First-principles data

[PBE] Cu3TaSe4 (P-43m, No. 215): calculated energy gap = 1.6 eV [observed: band gap 2.43 eV (powder, optical absorption)]
[PW91] HfPtS4 (P2/m, No. 10), nanosheet, 2 layers (remark: doubtful: the cells may differ in a second way, such as a distortion that only some of them made, so their differences needn't come from the stated change): calculated energy gap = 1.0 eV
[rSCAN] ferroelectric orthorhombic HfO2: calculated energy gap = 4.9 eV [observed: HfO2 (phase not stated): band gap 5.6 eV (approximate, gate dielectric)]
[PBE+D3(BJ)] Sc2F3Br3 (R3), sheet, 2 layers: calculated energy gap = 2.3 eV
[PBEsol] MgSiO3 (C2/m, No. 12), (100) surface, 18.5 Å film: calculated energy gap = 4.4 eV [observed: bulk MgSiO3 (enstatite, Pbca): band gap 8.8 eV (300 K, normal-incidence specular reflectance)]
[PBEsol] WGeSn (C2/m, No. 12), (100) surface, 13.0 Å film: calculated energy gap = 0.0 eV
[PBE] ZnInAlO4 (Imma, No. 74): calculated energy gap = 2.0 eV
[PBEsol] Sc3AlIn2N6 (Cm, No. 8): calculated energy gap = 0.6 eV
[rev-vdW-DF2] Nb2RuPt (P4/mmm), (110) surface, 8.1 Å film: calculated energy gap = 0.0 eV
[r²SCAN] MoW3S8 (R3m), sheet, 2 layers: calculated energy gap = 1.4 eV [observed: Mo0.25W0.75S2 (R3m): optical gap 1.9 eV (nanostructure, 1 layer, 295 K, reflectance contrast)]
[HSE06@PBE] In4Se3S (Cm), sheet, 2 layers: calculated energy gap = 1.8 eV
[LDA] NiZnSe2 (R-3m, No. 166), (11-20) surface, 5.4 Å film: calculated energy gap = 0.0 eV
[PBEsol] Ti2CN (C2/m, No. 12): calculated energy gap = 0.0 eV
[HSE06@PBE] rock-salt NaF, (001) surface, 13.9 Å film: calculated energy gap = 7.8 eV [observed: bulk NaF (Fm-3m): band gap 11.5 eV (approximate value)]
[PBE] galena (PbS), (001) surface, 11.8 Å film: calculated energy gap = 1.3 eV [observed: bulk PbS (Fm-3m): band gap 0.41 eV (direct)]
[PBE] NbWS4 (Pm, No. 6): calculated energy gap = 0.0 eV
[PBE] W2MoS4Se2 (Cm, No. 8): calculated energy gap = 0.8 eV
[r²SCAN] ordered PdTe0.5Se1.5 (P2_1, No. 4), (100) surface, 6.1 Å film: calculated energy gap = 0.9 eV
[HSE06] TiO2 (Pnma, No. 62), (010) surface, 9.2 Å film: calculated energy gap = 4.6 eV [observed: bulk TiO2 (anatase, I41/amd): band gap 3.2 eV (bulk value)]
[HSE06] HfSiTe4 (Cmc2_1, No. 36), (110) surface, 3.8 Å film: calculated energy gap = 2.2 eV
[LDA] SnPb2Si3Ge6 (Cm, No. 8): calculated energy gap = 0.0 eV
[PBE+D3] rh-In2O3, (0001) surface, 7.3 Å film: calculated energy gap = 1.7 eV [observed: bulk In2O3 (corundum type, R-3c): band gap 3.0 eV (approximate)]
[AM05] Sc5Al2InN8 (Cmm2, No. 35): calculated energy gap = 0.9 eV
[PBE] Cu3Al2, (001) slab, about 10 Å thick ({103} on the underlying tetragonal axes): calculated energy gap = 0.0 eV